Simulation summary

Q: What does PBEsol give for V2WMoSi4 [Pmm2]?
A: The average volume per atom is 14 Å^3/atom.

Task: estimate the r²SCAN result for rhombohedral Pb3Hg2S3Te2 [R3m, rhombohedral] (remark: doubtful: the gap is so narrow that the bands may be inverted).
Answer: hole effective mass mh* harmonically averaged over directions 0.457 m0

Task: estimate the HSE06 result for rhombohedral MnRu4Ga3 [R-3m, rhombohedral] (remark: not the ground state).
Answer: density of electronic states g(E) within roughly 0.2 eV on either side of the Fermi level 0.567 states/eV per atom, spin polarization around the Fermi energy 59.51 % and max. atomic spin moment ms 3.832 μB

Task: estimate the HSE06 result for trigonal Zr3S5Te [P31m, trigonal].
Answer: hole effective mass mh* harmonically averaged over directions 0.755 m0

Task: estimate the r²SCAN result for monoclinic Sr2SnO4 [P2_1/m, monoclinic].
Answer: E_form -2.4 eV atom⁻¹

Task: estimate the PBEsol result for cubic LuSeCl [F-43m, cubic].
Answer: low-frequency dielectric constant 19

Task: estimate the PBEsol result for monoclinic Zn4Hg2Se2TeS3 [C2, monoclinic].
Answer: bulk modulus 62 GPa

Q: What does BLYP give for corundum-type Ga2O3 (biaxially strained by -1.2% in the (10-10) plane)?
A: The average volume per atom is 10 Å^3/atom.
As measured, unstrained Ga2O3 (C2/m) has a volume of 10.44 Å³/atom (273 K, diffraction).